formula  symmetry  system  functional  remark  result  measured
trigonal MoAl$_5$  P321, no. 150  -  PET-MAD-S 1.6 (machine-learned potential)  -  formation energy -0.26 eV/atom  -
monoclinic PtTaNbTe$_6$  Cm, no. 8  -  rev-vdW-DF2  doubtful: it includes the strain energy of another functional's geometry  formation energy -0.28 eV/atom  -
CuSnSb2  I-42d  at 3 GPa  r²SCAN  -  lattice constant a 6.091 Å; lattice constant c 12.12 Å; density 6.289 g/cm³; mean distance to the nearest neighbour 2.562 Å; shortest distance from Sb to its first shell of neighbours 2.481 Å; longest distance from Sb to its first shell of neighbours 2.481 Å  -
rock-salt NbC  Fm-3m, no. 225  -  vdW-DF2  -  density of states within about 0.2 eV of the Fermi level 0.408 states/eV per atom; mean Fermi velocity 7.389 10⁵ m/s  -
tetragonal Mg$_4$LaAl$_3$  P4/mmm, no. 123  -  PET-OMat-S (machine-learned potential)  -  shear modulus (Hill average) 30.40 GPa; Young's modulus (Hill average) 75.04 GPa; elastic constant C11 82.08 GPa; elastic constant C12 27.80 GPa; elastic constant C13 30.90 GPa; elastic constant C33 80.28 GPa  -
tetragonal FeCo$_2$Si  P4/mmm, no. 123  -  RPA@PBEsol  doubtful: it includes the strain energy of another functional's geometry  formation energy -0.26 eV/atom  FeCo2Si (Fm-3m): formation enthalpy = -154 kJ/mol (powder, 298 K, high-temperature direct synthesis calorimetry)
HfTaV2O6  R3  at 5 GPa  r²SCAN  -  magnetic moment 0.10 μB/atom  -
monoclinic Fe$_3$Pd$_2$Pt$_4$Ni$_3$  P2/m, no. 10  -  GGA-PBEsol  -  magnetic moment 1.16 μB/atom  -
PdAgZnAl  F-43m  on the lattice of PdAgZnIn  r²SCAN  -  mean distance to the nearest neighbour 2.783 Å; mean distance from the Al site to its 8 nearest neighbours 2.783 Å  -
monoclinic C$_7$H$_3$F$_2$As  P2$_1$/m, no. 11  -  rVV10  -  bulk modulus 10 GPa  -
rhombohedral CdGeCl$_6$  R-3, no. 148  using the CdSnCl$_6$ cell parameters  r²SCAN  -  bulk modulus 18 GPa  -
orthorhombic CaAlNO  Pca2$_1$, no. 29  -  GGA-PBEsol  -  formation energy -2.17 eV/atom  -